Calculations on Pb2ZnSnSe2Te2 in P-1 with SOGGA yield a density of states N(E) averaged over approximately E<sub>F</sub> ± 0.4 eV of 0.198 states/eV per atom. Calculations on an As dopant on a Se site (site 1 of 5) in a sheet of ordered GaTe<sub>0.375</sub>Se<sub>0.625</sub> (6.67% As-doped) with DFT-PBEsol (remark: doubtful) yield an ionization potential (IP) of 5.48 eV. With r²SCAN+rVV10, we obtain for W substituting for Cu in CuO in P42/mmc (1 in 16) a density of states N(E) averaged over approximately E<sub>F</sub> ± 0.4 eV of 0.642 states/eV per atom. Calculations on the barium zinc chloride BaZnCl<sub>4</sub> in Pbcn with PET-OMat-S+D3(BJ) (machine-learned potential) yield a cell volume per atom of 28.4 Å³ per atom. In experiments on BaZnCl4 (Pbcn), the volume is 28.37 Å³/atom (diffraction).